{"formula": "LiZnP", "sg": "P6_3/mmc", "measured": "LiZnP (F-43m): volume 16.08 Å³/atom (diffraction)", "xc": "DFT (r2SCAN)", "volume per atom [Å3/atom]": 17}
{"formula": "ZrMoO5", "sg": "P2_1/c", "xc": "r2SCAN+rVV10", "volume per atom [Å3/atom]": 12}
{"formula": "MgSe", "sg": "P-43m", "xc": "DFT (r2SCAN)", "volume per atom [Å3/atom]": 29}
{"formula": "GeSiSe4", "sg": "C2/m", "xc": "r2SCAN+rVV10", "volume per atom [Å3/atom]": 27}
{"formula": "Pb2ZrTiO6", "sg": "P4mm", "xc": "DFT (r2SCAN)", "volume per atom [Å3/atom]": 14}
{"formula": "Fe2Rh", "sg": "Cmmm", "xc": "DFT (r2SCAN)", "volume per atom [Å3/atom]": 13}
{"formula": "RuV2O5", "sg": "P-1", "xc": "r2SCAN+U", "volume per atom [Å3/atom]": 10}
{"formula": "Ta3Te", "sg": "C2/m", "xc": "DFT (r2SCAN)", "volume per atom [Å3/atom]": 22}
{"formula": "YNi2Au3", "sg": "F-43m", "xc": "DFT (r2SCAN)", "volume per atom [Å3/atom]": 17}
{"formula": "CsCl-type CoBe", "measured": "volume 8.85 Å³/atom (diffraction)", "xc": "DFT (r2SCAN)", "volume per atom [Å3/atom]": 9}
{"formula": "SrCaMoTe4", "sg": "P-1", "xc": "DFT (r2SCAN)", "volume per atom [Å3/atom]": 32}
{"formula": "Cd3InCr8AsSe3S12", "sg": "Pm", "xc": "DFT (r2SCAN)", "volume per atom [Å3/atom]": 20}
{"formula": "Mn3AlAs3", "sg": "C222_1", "xc": "r2SCAN+rVV10", "volume per atom [Å3/atom]": 21}
{"formula": "Li2Mg(CO3)2", "sg": "R-3", "xc": "DFT (r2SCAN)", "volume per atom [Å3/atom]": 9}
{"formula": "La2AlCr2N5", "sg": "P-1", "xc": "DFT (r2SCAN)", "volume per atom [Å3/atom]": 13}
{"formula": "BaAl2Ge", "sg": "Cmcm", "xc": "DFT (r2SCAN)", "volume per atom [Å3/atom]": 25}
{"formula": "Sr2Tc3O8", "sg": "Cmmm", "xc": "hybrid DFT (HSE06)", "volume per atom [Å3/atom]": 12}
{"formula": "NiZrSe5", "sg": "Pmn2_1", "xc": "r2SCAN+rVV10", "volume per atom [Å3/atom]": 22}
{"formula": "LaBiPdS5", "sg": "Pmmn", "xc": "r2SCAN+rVV10", "volume per atom [Å3/atom]": 22}
{"formula": "SrLa2NiTe5", "sg": "P4/nmm", "xc": "DFT (r2SCAN)", "volume per atom [Å3/atom]": 31}
{"formula": "Pa2PbTe", "sg": "Fm-3m", "xc": "r2SCAN+rVV10", "volume per atom [Å3/atom]": 28}
{"formula": "CoOF", "sg": "P21/m", "xc": "r2SCAN+U+rVV10", "volume per atom [Å3/atom]": 10}
{"formula": "TiTeF8", "sg": "I-42m", "xc": "r2SCAN+rVV10", "volume per atom [Å3/atom]": 15}
{"formula": "Mg3SnP2Se2", "sg": "Pmmm", "xc": "r2SCAN+rVV10", "volume per atom [Å3/atom]": 27}